* In2Nb3Se4S2 (space group P-6m2): r2SCAN+rVV10 plasma frequency along a 2.32 eV, plasma frequency along b 2.32 eV, plasma frequency along c 1.11 eV, highest plasma frequency of any direction 2.32 eV
* ScNi2Al (space group Fm-3m): r2SCAN+rVV10 width of the hyperbolic range of photon energy 0.00 eV, chroma C* 2, lightness L* 70, redness a* -1, yellowness b* 0.0, least plasma energy over polarisations 5.42 eV
* Mn3WO6 (space group R-3), temperature: 300, grain: 20, mass of: W, mass: 127.6: Boltzmann equation in r2SCAN, with W's mass set to 127.6 (remark: without scattering by spins) mean lattice thermal conductivity at 300 K by the Boltzmann equation in r2SCAN, with one element's mass changed 1.88 W/(m K), lattice thermal conductivity in its best direction at 300 K by the Boltzmann equation in r2SCAN, with one element's mass changed 2.00 W/(m K), lattice thermal conductivity in its worst direction at 300 K by the Boltzmann equation in r2SCAN, with one element's mass changed 1.62 W/(m K), ratio of the best direction's lattice thermal conductivity to the worst's at 300 K by the Boltzmann equation in r2SCAN, with one element's mass changed 1.23, mean lattice thermal conductivity with one isotope of each element at 300 K by the Boltzmann equation in r2SCAN, with one element's mass changed 1.88 W/(m K), lattice thermal conductivity along a at 300 K by the Boltzmann equation in r2SCAN, with one element's mass changed 2.00 W/(m K)
* NaBa3RuO6 (space group R-3c): r²SCAN shear modulus 46 GPa, Young's modulus 118 GPa
* BaBiO(BO3) (space group Pnma), (101) surface: r²SCAN ionization energy 5.74 eV
* AgPtF6 (space group P-1): r²SCAN net magnetic moment 0.12 μB/atom
* B2 DyZn: r²SCAN (remark: 4f moments left out) net magnetic moment 0.07 μB/atom
* RhSnTe (100) surface (space group P21/c): r2SCAN+rVV10 ionization energy 4.99 eV
* Sr4Zn (space group I4/mmm): r²SCAN phonon-limited resistivity at 300 K along the best direction 21.49 μΩ cm
* CuBe2GaSe4 (space group I-4), temperature: 300: HSE lattice thermal conductivity along c at 300 K by the Boltzmann equation in HSE06 14.33 W/(m K)
* WC-type zirconium monotelluride: r2SCAN+rVV10 shear modulus 61 GPa, Young's modulus 152 GPa
* Mg2PdIn2 (space group I4/mmm): r²SCAN volume 20.6 Å³/atom
* SrAgAs (space group P63/mmc): r²SCAN volume 24.9 Å³/atom; vs measured: volume 24.55 Å³/atom (diffraction)
* Zr2Se (space group Pnnm): r2SCAN+rVV10 ratio of the second-greatest to the greatest of the three principal plasma energies 0.68, share of sunlight that a flat surface absorbs 45 %, transmittance of daylight through a film 10 nm thick 23 %, plasmonic quality −ε1/ε2 at 633 nm 0.00, reflectance at 633 nm 53 %, contrast of the reflectance between polarisations at 633 nm 5 points
* MgZn4Te5 (space group I-4), temperature: 300: r2SCAN+rVV10 lattice thermal conductivity along c at 300 K by the Boltzmann equation in r2SCAN 14.03 W/(m K)
* Cd3Se2S (space group Cc): phonons at Γ and the response to a field (r2SCAN) static permittivity, as AMSET was given it 9.8, polar phonon's effective energy 28 meV
* TbNiGa4 (100) surface (space group Cmcm), without spin polarization: r²SCAN work function 4.21 eV
* V2BC (space group Cmcm): r²SCAN width of the hyperbolic range of photon energy 0.00 eV, chroma C* 7, lightness L* 78, redness a* 3, yellowness b* 6, least plasma energy over polarisations 4.00 eV
* BiScTe3 (space group P2/m), temperature: 600, bands: hse06, carriers: electrons, doping: 19: AMSET without the carriers' screening of phonons (r2SCAN's bands fitted to HSE06's, with spin-orbit coupling) mobility of electrons at 600 K by AMSET 37 cm²/(V s), mobility of electrons at 600 K by AMSET along the second-best axis 27 cm²/(V s), share of polar phonons in the pure crystal's scattering of electrons at 600 K 99 %, rate at which polar phonons scatter electrons in the pure crystal at 600 K 104.7 per ps, mobility with 10¹⁹ electrons per cm³ at 600 K by AMSET 33 cm²/(V s), conductivity with 10¹⁹ electrons per cm³ at 600 K by AMSET 53 S/cm
* Sr3Hg2 (100) surface (space group P4/mbm): r²SCAN work function 2.62 eV
* CuGa3P2Se2 (space group P-4m2): r2SCAN's bands fitted to HSE06's (with spin-orbit coupling) band gap of the bands used, in HSE06 with spin-orbit coupling 1.53 eV
* AlS (aluminum monosulfide) (space group P63/mmc): r2SCAN+rVV10 lattice thermal conductivity along a at 300 K by the Boltzmann equation in r2SCAN 57.90 W/(m K), lattice thermal conductivity along b at 300 K by the Boltzmann equation in r2SCAN 57.90 W/(m K), lattice thermal conductivity along c at 300 K by the Boltzmann equation in r2SCAN 3.05 W/(m K), free path beyond which half of the heat is carried at 300 K by the Boltzmann equation in r2SCAN 115.7 nm, mean lattice thermal conductivity with one isotope of each element at 300 K by the Boltzmann equation in r2SCAN 40.45 W/(m K), share of the heat-carrying phonons' scattering that is by four-phonon collisions at 300 K by the Boltzmann equation in r2SCAN 10.0 %
* Ni9SiSb2 (space group R-3m): r2SCAN, for the best-conducting or the mean polarisation (remark: above a zero of ε1 at 3.09 eV that is too damped to count) energy of the lowest plasmon for the best-conducting or the mean polarisation 18.64 eV
* pseudobrookite ferric titanate: r2SCAN+U with independent particles and r2SCAN+U's gap, where absorption reaches 1 per μm photon energy at which absorption reaches 1 per μm 2.71 eV